| compound | symmetry | case | method | calculated lowest direct band-gap energy E_dir [eV] | measured |
|---|---|---|---|---|---|
| HfSi2O6 | C222 | [100]–[001] shear strain: +3.6% | LDA | 4.980 | - |
| CdCl2 | - | sheet, +3% uniaxial strain in its plane, at right angles to a shortest lattice vector, other dimensions held | PBE+SOC | 4.021 | - |
| CdZnSSe | Pmm2 | uniaxial strain ε = +3.6% along [010] | GW (G0W0@PBE) | 1.716 | Cd0.5Zn0.5S0.5Se0.5 (wurtzite, P63mc): band gap = 2.43 eV (film, 300 K, optical transmission) |
| Ge5Si3 | P3m1 | -1.6% uniaxial strain along [11-20] | PBEsol0 | 1.597 | - |